DFT results

Formula	Symmetry	Case	Theory	Remark	Result	measured
Ti2Ca3O7	I4/mmm	-	GW (G₀W₀@r²SCAN)	-	calculated smallest direct gap 4.118 eV	Ti2Ca3O7 (Cmc21): band gap = 3.94 eV (single crystal, 300 K, optical absorption)
Zn2Mg2STe3	R3m	-	DSH	-	calculated smallest direct gap 2.018 eV	-
Zr2SrBaO6	Imm2	+2% uniaxial strain along [100]	PBE0@PBE	-	calculated smallest direct gap 6.056 eV	-
Ga2F3	C2/m	-	DSH	-	calculated smallest direct gap 4.289 eV; median energy of the optical transitions 7.323 eV	-
HgK2Se2	C2/m	-	GW (G₀W₀@HSE06)	-	calculated smallest direct gap 3.816 eV	-
Cu2KRbC4	P-4m2	at 2 GPa	LDA	-	calculated smallest direct gap 1.731 eV	-
Cd5BeTe6	P3m1	+2.4% biaxial strain in the (11-20) plane	r²SCAN	-	calculated smallest direct gap 1.038 eV	-
Al3Ga5Te3Se5	P3m1	+2.4% shear strain between [11-20] and [1-100]	HSE06+D3(BJ)	-	calculated smallest direct gap 1.232 eV	-
α-ReCsO4	-	-	r²SCAN0	-	calculated smallest direct gap 6.777 eV	-
Ag3AsO4	R3c	-0.5% uniaxial strain along [11-20]	HSE	-	calculated smallest direct gap 1.418 eV	unstrained Ag3AsO4 (P-43n): band gap = 1.55 eV (powder, diffuse reflectance)
PtS	P4_2/m	-1% biaxial strain in the (100) plane	HSE	-	calculated smallest direct gap 1.331 eV; energy relative to the unstrained cell 2.701 meV/atom; mean in-plane stress, positive in tension -2.495 GPa	unstrained PtS (P42/mmc): band gap = 0.64 eV (thermal gap)
wurtzite ZnS	P6_3mc	+3.6% shear strain between [1-100] and [11-20]	HSE	-	calculated smallest direct gap 3.273 eV; hole mass (harmonic mean over directions) 0.502 m_e; energy relative to the unstrained cell 2.633 meV/atom; shear stress 1.202 GPa	unstrained ZnS (2H, P63mc): band gap = 3.91 eV (2 K, gap at Gamma); unstrained ZnS (P63mc): hole mass = 0.49 m_e (in the basal plane, top)
GeI3	R-3	-3% biaxial strain in the (10-10) plane	HSE06+D3	-	calculated smallest direct gap 2.902 eV; energy relative to the unstrained cell 3.145 meV/atom; mean in-plane stress, positive in tension -0.367 GPa	-
Ga2SeS	Cm	-2% uniaxial strain along [100]	LMBJ	-	calculated smallest direct gap 2.780 eV	-
InAl4AsSb4	I-4	at 1 GPa	HSE	-	calculated smallest direct gap 2.030 eV; shear modulus (Hill average) 32.71 GPa; Young's modulus (Hill average) 83.33 GPa; elastic constant C11 98.48 GPa; elastic constant C12 39.48 GPa; elastic constant C13 46.26 GPa	-
BeCd3S3Se	P4/mmm	-	HSE	doubtful	calculated smallest direct gap 1.277 eV	-
tetragonal perovskite NbKO3	-	+5.4% shear strain between [110] and [001]	evGW@r²SCAN	-	calculated smallest direct gap 5.224 eV	-
HgP2	P63/mmc	-	HSE06+D3	-	calculated smallest direct gap 0.522 eV	-
PtZr3S8	P-3m1	-	vdW-DF2	-	calculated smallest direct gap 1.301 eV	-
C2ZnN2S2	C2/m	at 0.5 GPa	vdW-DF3-opt2	-	calculated smallest direct gap 2.060 eV	-
HgCN2	P2_1/c	-	HSE	-	calculated smallest direct gap 3.313 eV	-
Pb4GeS5	I4	-	GGA-PBEsol	-	calculated smallest direct gap 0.452 eV	-
orthorhombic Sb2Se3	Pnma	-	PBE0-1/3	-	calculated smallest direct gap 2.442 eV; median energy of the optical transitions 4.390 eV	smallest direct gap = 1.17 eV (orthorhombic, 298 K)
C16H8N2	P-1	at 1 GPa	TPSS	-	calculated smallest direct gap 1.557 eV	-